Computed values

Calculations on monoclinic (P21/c) ZrO2 with Si on 6.25% of the cation sites and Ce on 6.25% of the cation sites (stress-free, one quasi-random Zr28Si2Ce2O64 cell) with HSE06 hybrid DFT (remark: not checked against measurements; the monoclinic phase is strongly distorted) yield a calculated band gap (counting any defect levels) of 4.12 eV.
With r2SCAN+rVV10, we obtain for cubic rocksalt (B1) Al₀.₈₃Sc₀.₁₇N with 16.7% gallium substitution on the cation sublattice (fully relaxed, single Al₃₂Sc₈Ga₈N₄₈ SQS) (remark: the same calculation in HSE06 missed its lab check) a calculated band gap (counting any defect levels) of 2.76 eV.
With DFT-LDA, we obtain for rutile TiO₂ with 2 Y_Ti and 1 V_O per 8-f.u. cell (most stable configuration found, (110)-oriented film, -2% in-plane biaxial strain, P1 symmetry) (remark: not checked against measurements; for one orientation of the dopants) a calculated band gap of 2.71 eV.
Calculations on ZrO₂ (Pca2₁) doped with Si at 3.12% of the cation sublattice (fully relaxed, single Zr₃₁SiO₆₄ SQS) with HSE06 on r2SCAN+rVV10 geometries (remark: not checked against measurements) yield a calculated band gap (counting any defect levels) of 5.52 eV.
With r2SCAN+rVV10, we obtain for the 180° (100) wall between ferroelectric domains of Pca21 orthorhombic HfO₂ (with the tetragonal pattern reversed and the polar layers in register, at +1% biaxial strain across the polar axis) (remark: not checked against measurements) a calculated band gap (of a single domain, on the supercell's k-mesh) of 4.97 eV, a calculated band gap (with the walls, on the supercell's k-mesh) of 4.65 eV, a valence band edge relative to a single domain's of 0.25 eV and a conduction band edge relative to a single domain's of -0.07 eV.
With r2SCAN meta-GGA, we obtain for tetragonal (P42/nmc) ZrO2 with Ga on 3.12% of the cation sites and Nb on 3.12% of the cation sites (stress-free, one quasi-random Zr30GaNbO64 cell) (remark: not checked against measurements) a calculated band gap (counting any defect levels) of 3.78 eV.
With HSE06 on r2SCAN+rVV10 geometries, we obtain for zinc-blende AlN co-doped with 8.33% Zn on the cation sublattice and 8.33% O on the anion sublattice (fully relaxed, single Al₄₄Zn₄N₄₄O₄ SQS) (remark: this method missed its lab check) a calculated band gap (counting any defect levels) of 4.41 eV.
Calculations on rutile TiO2 with 1 Y for Ti and 1 F for O in 8 formula units (lowest arrangement found, stress-free, space group Cm) with DFT-LDA (remark: not checked against measurements) yield a calculated band gap of 2.12 eV.
With HSE06 on r2SCAN+rVV10 geometries, we obtain for cubic rocksalt (B1) ZnO with 50% calcium substitution on the cation sublattice (fully relaxed, single Zn₂₄Ca₂₄O₄₈ SQS) (remark: this method missed its lab check) a calculated band gap (counting any defect levels) of 3.79 eV.
With r2SCAN+rVV10, we obtain for Al₀.₆₇Sc₀.₃₃N in the flat-layer P6_3/mmc-type hexagonal structure (planarity imposed), 16.7% of cation sites occupied by Ga (wz (0001) in-plane lattice, ε_∥ = +2%, 1 SQS, Al₂₄Sc₁₆Ga₈N₄₈) (remark: the same calculation in HSE06 missed its lab check) a calculated band gap (counting any defect levels) of 1.92 eV.
Calculations on wurtzite-type ZnO with beryllium substituted on 8.33% of the cation sites ((0001) film, biaxial strain ε = +2%, one quasi-random cation arrangement in a Zn₄₄Be₄O₄₈ cell) with HSE06 on r2SCAN+rVV10 geometries (remark: this method missed its lab check) yield a calculated band gap (counting any defect levels) of 2.81 eV.
Calculations on zinc blende Al0.75Sc0.25N with Zn on 8.33% of the cation sites and Si on 8.33% of the cation sites (stress-free, one quasi-random Al28Sc12Si4Zn4N48 cell) with HSE06 on r2SCAN+rVV10 geometries (remark: this method missed its lab check) yield a calculated band gap (counting any defect levels) of 3.20 eV.
Calculations on polar o-ZrO₂ co-doped with cation-site Ta (3.12%) and anion-site N (1.56%) (fully relaxed, single Zr₃₁TaO₆₃N SQS) with DFT-LDA (remark: not checked against measurements) yield a calculated band gap (counting any defect levels) of 3.45 eV.
Calculations on wurtzite-type AlN with scandium substituted on 33.3% of the cation sites ((0001) film, biaxial strain ε = +1%, one quasi-random cation arrangement in an Al₃₂Sc₁₆N₄₈ cell) with r2SCAN meta-GGA (remark: the same calculation in HSE06 missed its lab check) yield a calculated band gap (counting any defect levels) of 3.51 eV.
With HSE06 hybrid DFT, we obtain for wurtzite-type Ga₀.₇₅Sc₀.₂₅N with yttrium substituted on 8.33% of the cation sites (fully relaxed, single Ga₃₂Sc₁₂Y₄N₄₈ SQS) (remark: this method missed its lab check) a calculated band gap (counting any defect levels) of 3.48 eV.
With HSE06 on r2SCAN+rVV10 geometries, we obtain for (Al, Sc)-codoped HfO₂ in the antipolar Pbca structure (6.25% and 6.25% cation substitution, respectively, with compensating vacancies at 3.12% of O sites) (fully relaxed, single Hf₂₈Al₂Sc₂O₆₂ SQS) (remark: not checked against measurements) a calculated band gap (counting any defect levels) of 5.48 eV.
With DFT (PBEsol), we obtain for wurtzite-type GaN with lanthanum substituted on 33.3% of the cation sites ((0001) film, biaxial strain ε = -1%, one quasi-random cation arrangement in a Ga₃₂La₁₆N₄₈ cell) (remark: the same calculation in HSE06 missed its lab check) a calculated band gap (counting any defect levels) of 1.14 eV.
Calculations on perovskite SrTiO₃ with 1 Sr replaced by Mg in a supercell of 8 formula units (stress-free, space group Amm2) with HSE06 on r2SCAN+rVV10 geometries (remark: not checked against measurements) yield a calculated band gap of 3.73 eV.
Calculations on polar orthorhombic (Pca21) Hf0.5Zr0.5O2 with Al on 12.5% of the cation sites and Ta on 12.5% of the cation sites (stress-free, one quasi-random Hf12Zr12Al4Ta4O64 cell) with HSE06 on r2SCAN+rVV10 geometries (remark: not checked against measurements) yield a calculated band gap (counting any defect levels) of 5.24 eV.
With r2SCAN meta-GGA, we obtain for AlN in the NaCl (B1) structure containing 4.17% calcium and 4.17% zirconium on the metal sites (fully relaxed, single Al₄₄Ca₂Zr₂N₄₈ SQS) (remark: the same calculation in HSE06 missed its lab check) a calculated band gap (counting any defect levels) of 3.04 eV.
With HSE06 on r2SCAN+rVV10 geometries, we obtain for zinc blende AlN with Mg on 25% of the cation sites and Ta on 12.5% of the cation sites (stress-free, one quasi-random Al30Mg12Ta6N48 cell) (remark: this method missed its lab check) a calculated band gap (counting any defect levels) of 2.24 eV.
Calculations on monoclinic P21/c HfO₂ with 3.12% cation-site Sr doping and 1.56% of O sites vacant for charge compensation (film constrained in plane to the (111) net of the polar phase, biaxially strained by 0%, own lowest-energy orientation, alloy modeled by one Hf₃₁SrO₆₃ SQS) with r2SCAN meta-GGA (remark: not checked against measurements; the monoclinic phase is strongly distorted) yield a calculated band gap (counting any defect levels) of 4.34 eV.
Calculations on Al₀.₆₇Sc₀.₃₃N in the sodium chloride structure with Mg occupying 6.25% of the cation positions and 2.08% of the N positions left vacant to balance the charge (fully relaxed, single Al₂₉Sc₁₆Mg₃N₄₇ SQS) with HSE06 on r2SCAN+rVV10 geometries (remark: this method missed its lab check) yield a calculated band gap (counting any defect levels) of 1.76 eV.
Calculations on perovskite CaTiO₃ with 1 Ti replaced by Sn in a supercell of 8 formula units (P1 space group, no applied stress) with DD-PBE0 on r2SCAN+rVV10 geometries (remark: not checked against measurements) yield a calculated band gap of 4.10 eV.
With HSE06 hybrid DFT, we obtain for monoclinic (P21/c) Hf0.5Zr0.5O2 with Si on 6.25% of the cation sites and uncompensated vacancies on 3.12% of the O sites (stress-free, one quasi-random Hf15Zr15Si2O62 cell) (remark: not checked against measurements) a calculated band gap (counting any defect levels) of 2.15 eV.
Calculations on antipolar orthorhombic (Pbca) HfO2 with Al on 12.5% of the cation sites, Ti on 6.25% of the cation sites and compensating vacancies on 3.12% of the O sites (stress-free, one quasi-random Hf26Al4Ti2O62 cell) with r2SCAN meta-GGA (remark: not checked against measurements) yield a calculated band gap (counting any defect levels) of 3.13 eV.
Calculations on rutile TiO2 with 1 In for Ti and 1 Sb for Ti in 8 formula units (lowest arrangement found, stress-free, space group Cm) with HSE06 on r2SCAN+rVV10 geometries (remark: not checked against measurements) yield a calculated band gap of 3.55 eV.
With DFT (PBEsol), we obtain for antipolar orthorhombic Pbca ZrO₂ with a cerium cation fraction of 6.25% (film constrained in plane to the (001) net of the polar phase, biaxially strained by 0%, own lowest-energy orientation, alloy modeled by one Zr₃₀Ce₂O₆₄ SQS) (remark: not checked against measurements) a calculated band gap (counting any defect levels) of 2.25 eV.
With DFT (PBEsol), we obtain for Ge-doped monoclinic Hf₀.₅Zr₀.₅O₂ (P21/c) with 6.25% of cation sites substituted (film constrained in plane to the (111) net of the polar phase, biaxially strained by +2%, own lowest-energy orientation, alloy modeled by one Hf₁₅Zr₁₅Ge₂O₆₄ SQS) (remark: not checked against measurements) a calculated band gap (counting any defect levels) of 3.49 eV.
With optB88-vdW//rev-vdW-DF2, we obtain for CdCl2-type CoCl2 [R-3m] (remark: open d shells are described poorly without a U; on a k-mesh that can miss the band edges) a calculated band gap of 0.42 eV. Experimentally, it has an optical gap of 3.35 eV (single crystal, charge-transfer absorption edge).
With HSE06 on r2SCAN+rVV10 geometries, we obtain for rutile TiO2 ((001) film at 0% biaxial strain, space group P42/mnm) (remark: not checked against measurements) a calculated band gap of 3.40 eV.
Calculations on Lu/Ta co-doped tetragonal HfO₂ (P42/nmc) with 12.5% Lu and 12.5% Ta on the cation sites (fully relaxed, single Hf₂₄Lu₄Ta₄O₆₄ SQS) with DFT (PBEsol) (remark: not checked against measurements) yield a calculated band gap (counting any defect levels) of 3.67 eV.